Calculated properties

lutetium uranium nitride (Lu3UN4) [I4/mmm, #139] was studied in DFT-r2SCAN, where its volume per atom equals 14 Å³ per atom.

Within r²SCAN+U, ytterbium vanadium oxide (Yb3VO5) [P4/ncc, #130] is found to have a volume per atom of 14 Å³ per atom.

Within DFT-r2SCAN, K2OsAs2 [Ibam] is found to have a volume per atom of 29 Å³ per atom.

Within DFT-r2SCAN, NaTiOF3 [Cc] is found to have a volume per atom of 13 Å³ per atom.

NaRh2H6 [P-6m2] was studied in DFT-r2SCAN, where its volume per atom equals 12 Å³ per atom.

Within DFT-r2SCAN, Zr2VGe3Sb3 [P4/nmm, #129] is found to have a volume per atom of 20 Å³ per atom.

Within DFT-r2SCAN, barium rhenium nitride (BaReN2) [P4/mmm, #123] is found to have a volume per atom of 17 Å³ per atom.

PdSiBr7 [P-1, #2] was studied in r²SCAN+rVV10, where its volume per atom equals 32 Å³ per atom.

Within r²SCAN+U, Cs4Mn3Br12 [Im-3m] is found to have a volume per atom of 33 Å³ per atom.

wolframite-type ZnWO4 was studied in r²SCANh, where its volume per atom equals 11 Å³ per atom. Experimentally, it has a volume of 11.07 Å³/atom (293 K, diffraction).

ordered Rb0.5K0.5GeCl3 [R3, #146] was studied in r²SCAN+rVV10, where its volume per atom equals 29 Å³ per atom.

Within HSEsol, cesium cadmium fluoride (CsCdF3) [Pm-3m, #221] is found to have a volume per atom of 17 Å³ per atom.

Within DFT-r2SCAN, intermetallic MgAu4Sn5 [Cm, #8] is found to have a volume per atom of 24 Å³ per atom.

Within DFT-r2SCAN, manganese nickel gallium germanide (Mn2Ni4GaGe) [P4/mmm, #123] is found to have a volume per atom of 12 Å³ per atom.

Mn2O(PO4) [C2/c, #15] was studied in DFT-r2SCAN, where its volume per atom equals 11 Å³ per atom.

La13Rh4Sb9Te4 [R3, #146] was studied in DFT-r2SCAN, where its volume per atom equals 32 Å³ per atom.

intermetallic Sc3Zr2Ru2Al3 [P4/mmm, #123] (nonmagnetic calculation) was studied in DFT-r2SCAN, where its volume per atom equals 18 Å³ per atom.

Within DFT-r2SCAN, cadmium manganese rhodium oxide (CdMnRhO4) [Imma, #74] is found to have a volume per atom of 12 Å³ per atom.

Li3GaP2 [P-4m2] was studied in r²SCAN+rVV10, where its volume per atom equals 16 Å³ per atom.

intermetallic PaNiOs [Imma, #74] was studied in DFT-r2SCAN, where its volume per atom equals 16 Å³ per atom.

beryllium fluoride (BeF2) [I-4, #82] was studied in DFT-r2SCAN, where its volume per atom equals 18 Å³ per atom. When BeF2 (P6222) is measured, the volume is 12.43 Å³/atom (diffraction).

Within r²SCAN+rVV10, K2SiP2 [Ibam] is found to have a volume per atom of 27 Å³ per atom.

Within r²SCAN+rVV10, AgBeBO3 [P1, #1] is found to have a volume per atom of 10 Å³ per atom.

barium manganese oxide (Ba7Mn2O9) [P-1, #2] was studied in r²SCAN+U, where its volume per atom equals 19 Å³ per atom.

barium cobalt oxide (Ba2Co2O5) [C2, #5] was studied in r²SCAN+U, where its volume per atom equals 16 Å³ per atom.

Within r²SCAN+rVV10, sodium lanthanum osmium iodide (NaLa6OsI12) [R-3, #148] is found to have a volume per atom of 41 Å³ per atom. In experiments on NaLa6OsI12 (R-3), the volume is 42.39 Å³/atom (diffraction).

scandium rhodium boride (ScRh3B) [Pmm2, #25] was studied in DFT-r2SCAN, where its volume per atom equals 14 Å³ per atom. Experimentally, ScRh3B (Pm-3m) has a volume of 13.56 Å³/atom (diffraction).

iron oxide (Fe3O4) [P4_1, #76] was studied in r²SCAN+U, where its volume per atom equals 11 Å³ per atom. When Fe3O4 (Fd-3m) is measured, the volume is 10.56 Å³/atom (diffraction).

cubic CaSiO3 perovskite was studied in DFT-PBE, where its volume per atom equals 9 Å³ per atom. In the lab, CaSiO3 (P-1) shows a volume of 12.18 Å³/atom (diffraction).

Within DFT-r2SCAN, intermetallic SmAu4In [F-43m, #216] is found to have a volume per atom of 21 Å³ per atom.

barium bismuth antimonide (BaBi2Sb) [P-3m1, #164] was studied in optB86b-vdW, where its volume per atom equals 32 Å³ per atom.

samarium nickel germanide (SmNi3Ge2) [P6/mmm, #191] was studied in DFT-PBE, where its volume per atom equals 15 Å³ per atom.